We ran ωB97M-V//ωB97X-D3(BJ) on the gas-phase dissociative ionization e⁻ + GaH(NMe3) → GaH + NMe3⁺ + 2 e⁻ (remark: not checked against measurements) and found that its thermochemical onset at 0 K is 8.29 eV. We ran r2SCAN on r2SCAN+rVV10 geometries on the reaction Si-N + H2 → Si-H + H-N of one molecule with one Si-N bond in amorphous SiBCN with 8% H (modelled as Si28B24N54C8H10) (at one 1.74 Å bond picked as typical, with the attacked Si bonded to 4 N, and the leaving N to 1 B and 2 Si at angles of 116° and 121° to the bond) (remark: not checked against measurements; the glass is a bond-switching model; other bonds change too; this glass's gap and easiest reactions may be those of defects) and found that its ΔE(free molecule + empty glass → pre-reaction complex) is 0.55 eV. We ran ωB97M-V//ωB97X-D3(BJ) on the gas-phase dissociation YCl2(OEt) → YCl(OEt) + Cl (remark: not checked against measurements) and found that its bond strength (BDE, 0 K) is 5.36 eV. We ran RPBE on L10 CuAu [P4/mmm] (remark: the lattice has imaginary phonons at 295 K in one or more functionals) and found that its a-axis length is 2.907 Å and its unit cell dimension c is 3.665 Å. In the lab, CuAu (P4/mmm) shows a = 2.8, c = 3.67 Å (X-ray diffraction).